Simulation summary

When Mn$_2$Sb$_3$O$_6$Br (space group #13) is calculated with r2SCAN+U+rVV10, the average volume per atom is 17 Å^3/atom.
When SrTh$_{31}$ (space group #221) is calculated with DFT (r2SCAN), the average volume per atom is 32 Å^3/atom.
When HT-TbTiGe is calculated with DFT (r2SCAN), the average volume per atom is 21 Å^3/atom. Measurements on TbTiGe (P4/nmm) find a volume of 21.07 Å³/atom (diffraction).
When PdPt$_6$Cu (space group #225) is calculated with DFT (r2SCAN), the average volume per atom is 15 Å^3/atom.
When La$_2$Sn$_2$O$_7$ pyrochlore is calculated with r2SCAN+rVV10, the average volume per atom is 14 Å^3/atom.
When AgAlSnS4 (space group I-4) is calculated with DFT (r2SCAN), the average volume per atom is 24 Å^3/atom.
When BeCdSn$_2$P$_4$ (space group #82) is calculated with r2SCAN+rVV10, the average volume per atom is 22 Å^3/atom.
We ran DFT (r2SCAN) on SrGe(BO$_3$)$_2$ (space group #148) and found that its average volume per atom is 11 Å^3/atom.